Computed values

Calculations on YSbTe4 (P-6m2) with r2SCAN yield a density of states N(E) averaged over approximately EF ± 0.2 eV of 0.510 states/eV per atom.

Calculations on AgZn3SbO6 (R-3c) with PBE yield a calculated lowest direct band-gap energy E_dir of 0.489 eV.

Calculations on zinc-blende BeSe (F-43m) (+4.5% shear strain between [110] and [001]) with GW (G₀W₀@PBE) yield a calculated band gap of 3.5 eV. When unstrained BeSe (F-43m) is measured, the band gap is 4.0 eV.

With PBE+U, we obtain for Gd2OTe2 (P21/c) a heat of formation of -2.4 eV per atom.

Calculations on Sn5Ge3O8 (Imm2) with LDA (remark: doubtful: the gap is so narrow that the bands may be inverted) yield a hole effective mass mh* harmonically averaged over directions of 1.198 mₑ.

With PBE, we obtain for AgAl5Se8 (F-43m) (-4.5% biaxial strain in (001), no Poisson relaxation) a hole effective mass mh* harmonically averaged over directions of 0.653 mₑ, a ΔE vs. the undeformed cell of 44.16 meV per atom and an average in-plane stress (σxx + σyy)/2 (tensile > 0) of -7.852 GPa.

With PBE, we obtain for Sc2O3 (P6/mmm) (remark: without LO-TO splitting) a highest optical phonon frequency at Γ of 699 cm⁻¹. Measurements on Sc2O3 (Ia-3) find a highest zone-centre phonon of 669 cm⁻¹ (powder, Raman).

With PBEsol, we obtain for InGa2P3 (Imm2) (external pressure of 8 GPa) an atomic volume of 20 Å³/atom.

With r2SCAN, we obtain for HfTiMo2Si8 (Pm) a lattice parameter a of 7.078 Å, a length of lattice vector b of 3.529 Å, a c of 7.282 Å, a ρ of 6.040 g cm⁻³, a mean nearest-neighbor separation of 2.490 Å and a lattice angle β of the conventional cell of 103.6 degrees.

With r2SCAN, we obtain for NbH (I4/mmm) (+1.5% biaxial strain parallel to (001)) an atomic volume of 10 Å³/atom.

With PBE, we obtain for rutile SnO2 an atomic volume of 13 Å³/atom. When it is measured, the volume is 11.91 Å³/atom (diffraction).

With PET-MAD-S 1.6+D3(BJ) (machine-learned potential), we obtain for 2H-AgGaO2 (-3.6% biaxial strain in (0001), no Poisson relaxation) a ΔE vs. the undeformed cell of 36.72 meV per atom and an average in-plane stress (σxx + σyy)/2 (tensile > 0) of -15.12 GPa.

With HSE03, we obtain for a sheet of In2SeS (+1% biaxial strain in its plane) a calculated lowest direct band-gap energy E_dir of 2.080 eV.

With PBEsol, we obtain for HgZnS2 (P3m1) an atomic volume of 22 Å³/atom.

Calculations on cubic Rb3Bi (+0.75% [111] uniaxial strain) with PBE+D3 (remark: doubtful: the gap is so narrow that the bands may be crossed or inverted) yield a calculated band gap of 0.0 eV.

Calculations on TaMo2Si6 (C222) with PET-OMat-S (machine-learned potential) yield a frequency of the lowest Γ-point optical mode (negative values denote imaginary frequencies) of 150.8 cm⁻¹.

Calculations on PbSi4C3Ge2 (P3m1) with rVV10 yield a heat of formation of 0.2 eV per atom.

With LDA, we obtain for ordered ZnTe0.75Se0.25 (Pm-3m) a density of states N(E) averaged over approximately EF ± 0.2 eV of 0.431 states/eV per atom.

Calculations on Sn3N4 (P31c) with PBE+D3(BJ) yield a calculated band gap of 0.3 eV. In the lab, Sn3N4 (Fd-3m) shows a band gap of 1.6 eV (powder, soft X-ray absorption and emission spectroscopy).

With PBEsol, we obtain for TiSiC2 (P3m1) (remark: doubtful) an effective mass of electrons of 0.26 mₑ.

Calculations on KLaSn2O6 (P4/mmm) with SevenNet-l3i5 (machine-learned potential) yield a frequency of the lowest Γ-point optical mode (negative values denote imaginary frequencies) of 38.69 cm⁻¹.

Calculations on ordered CdS0.25Se0.5Te0.25 (Pm) (+1.5% [010] uniaxial strain) with PBEsol yield a calculated band gap of 0.2 eV.

With MACE-MPA-0 (machine-learned potential), we obtain for Co2Cu (I4/mmm) (remark: without LO-TO splitting) a highest optical phonon frequency at Γ of 222 cm⁻¹.

With PBEsol, we obtain for 1T-RhTe2 (-2.4% biaxial strain parallel to (0001)) a lattice parameter a of 3.814 Å, a c of 5.449 Å, a ρ of 8.664 g cm⁻³, a mean nearest-neighbor separation of 2.620 Å, a distance from rhodium to the closest atom in its first coordination shell of 2.620 Å and a longest Rh–X distance (X = first-shell neighbor) of 2.620 Å. In experiments on unstrained RhTe2 (CdI2 type, P-3m1), a = 3.92, c = 5.41 Å (high-temperature form, quenched from 1200 C, X-ray diffraction). In experiments on unstrained RhTe2 (P-3m1), the density is 8.26 g/cm³ (X-ray density).

Calculations on AlFe2Si (Fm-3m) with PET-OMat-S (machine-learned potential) yield a shear modulus (VRH average) of 113.5 GPa, a polycrystalline Young's modulus (Hill) of 287.6 GPa, an elastic modulus C11 of 330.0 GPa, an elastic modulus C12 of 144.0 GPa, an elastic modulus C44 of 129.7 GPa and a ν_VRH of 0.267.

Calculations on TiSn2GeO8 (P-1) with rigid-ion Morse (force field) yield an atomic volume of 11 Å³/atom.

Calculations on Sb2Sr2CaZn2O8 (I4/mmm) with LDA (remark: doubtful: it includes the strain energy of another functional's geometry) yield a heat of formation of -2.2 eV per atom.

Calculations on B2AlSb3 (C2221) with r2SCAN yield a shear modulus (VRH average) of 58.70 GPa, a polycrystalline Young's modulus (Hill) of 141.8 GPa, a ν_VRH of 0.208, a Vickers hardness HV from an empirical formula of 8.864 GPa and a longitudinal sound velocity vl (polycrystalline) of 5.480 km s⁻¹.

Calculations on ordered Hf0.25Zr0.75O2 (P-4m2) (+3.6% shear, axes [110] and [001]) with HSE06@PBE yield a calculated band gap of 6.2 eV.

With MACE-MPA-0 (machine-learned potential), we obtain for Sr2HfGeO6 (Fm-3m) a shear modulus (VRH average) of 100.0 GPa, a polycrystalline Young's modulus (Hill) of 249.7 GPa, an elastic modulus C11 of 297.8 GPa, an elastic modulus C12 of 99.04 GPa, an elastic modulus C44 of 100.4 GPa and a ν_VRH of 0.248.

With PBE, we obtain for ordered Ga0.5Al0.5As0.5Sb0.5 (R3m) (fixed GaAlPSb cell) a calculated band gap of 0.5 eV.

With SevenNet-0 (machine-learned potential), we obtain for ordered Ga1.5Al0.5Se3 (Cm) (remark: doubtful: it relaxed to a cell whose proportions differ from the given one's by over 8%) a heat of formation of -0.6 eV per atom.